TaMo$_{2}$ (No. 123) by HSE06 → volume 16 Å³ per atom
tetragonal zircon bismuth vanadate, +3% [001] uniaxial strain by PET-OMAD-S (machine-learned potential) → volume 14 Å³ per atom [measured: unstrained BiVO4 (I41/amd): volume 14.63 Å³/atom (diffraction)]
EuMn$_{2}$P$_{2}$ (No. 164) by HSE06 (remark: doubtful) → volume 22 Å³ per atom
BeGaAlSe$_{4}$ (No. 82) by WC → volume 22 Å³ per atom
tin dioxide (No. 12) by LDA → volume 14 Å³ per atom [measured: SnO2 (P42/mnm): volume 11.91 Å³/atom (diffraction)]
In$_{2}$Ga$_{2}$Se$_{3}$Te (No. 8), +1% biaxial strain parallel to (100) by LDA → volume 28 Å³ per atom
GdSiO (No. 12), +2% [11$\bar{2}$0] uniaxial strain by r2SCANh → volume 18 Å³ per atom
SrMg$_{2}$F$_{6}$ (No. 162) by vdW-DF-cx → volume 14 Å³ per atom
MgScPt (No. 107) by PET-OMat-S (machine-learned potential) → volume 19 Å³ per atom
ordered Mg$_{0.75}$Zn$_{0.25}$O (No. 123), -4.5% [100] uniaxial strain by TM → volume 9 Å³ per atom
Mg$_{2}$ZnN$_{2}$ (No. 139), -1.2% biaxial strain parallel to (100) by SevenNet-l3i5+D3(BJ) (machine-learned potential) → volume 12 Å³ per atom
Cu$_{3}$Te$_{2}$ (No. 164) by r2SCAN → volume 20 Å³ per atom